DFT results

Within vdW-DF-C09, Mo3Co intermetallic [P4/mmm, tetragonal] is found to have a mean atomic volume of 14.3 Å3/atom.
CuPt-ordered In2PAs was studied in PET-OMat-S (machine-learned potential), where its mean atomic volume equals 28.0 Å3/atom.
Within GGA-PBEsol, Y2ZnSe4 (yttrium zinc selenide) [P3m1, trigonal] (pressure: 1.5 GPa) is found to have a mean atomic volume of 29.9 Å3/atom.
Hf2ZrTiN4 (hafnium zirconium titanium nitride) [Cm, monoclinic] (biaxially strained by -1.5% in the (001) plane) was studied in LDA, where its mean atomic volume equals 10.6 Å3/atom.
Within GGA-PBEsol, Ta8Nb2C5 (tantalum niobium carbide) [C2/m, monoclinic] is found to have a mean atomic volume of 13.7 Å3/atom.
Within PET-OMAD-S (machine-learned potential), AlIn5As6 (aluminum indium arsenide) [Cm, monoclinic] (+2% uniaxial deformation along [010]) is found to have a mean atomic volume of 27.5 Å3/atom.
Within PET-MAD-S 1.6 (machine-learned potential), Pb2Sn8Se5Te5 [Cm, monoclinic] (biaxially strained by -1.6% in the (001) plane) is found to have a mean atomic volume of 30.3 Å3/atom.
Sb [P4/mmm, tetragonal] was studied in PW91, where its mean atomic volume equals 29.9 Å3/atom. In the lab, Sb (R-3m) shows a volume of 30.21 Å³/atom (299 K, diffraction).